First-principles data

Ni2PdO3 in #164 by r2SCAN+U+rVV10 => average volume per atom 9.8 Å^3/atom
KBaBiCl6 in P31c by r2SCAN+rVV10 => average volume per atom 28.0 Å^3/atom
CdCr3O6 in #146 by DFT (r2SCAN) => average volume per atom 10.3 Å^3/atom
FeThBr6 in P-1 by r2SCAN+U => average volume per atom 32.1 Å^3/atom
NiPdO2 in R-3m by DFT (r2SCAN) => average volume per atom 10.2 Å^3/atom
Na3BO3 in #2 by DFT (PBEsol) => average volume per atom 11.9 Å^3/atom [measured: Na3BO3 (P21/c): volume = 12.18 Å³/atom (diffraction)]
Sc2Pt2In in #71 by DFT (r2SCAN) => average volume per atom 19.3 Å^3/atom
Au2TcBr6 in #87 by r2SCAN+rVV10 => average volume per atom 30.1 Å^3/atom
SrMn2O4 in #88 by DFT (r2SCAN) => average volume per atom 12.4 Å^3/atom
Sr2(HF2)F5 in #164 by DFT (r2SCAN) => average volume per atom 16.4 Å^3/atom
LaAuGa in #44 by DFT (r2SCAN) => average volume per atom 23.2 Å^3/atom
Al2V6O9 in #12 by r2SCAN+U => average volume per atom 9.8 Å^3/atom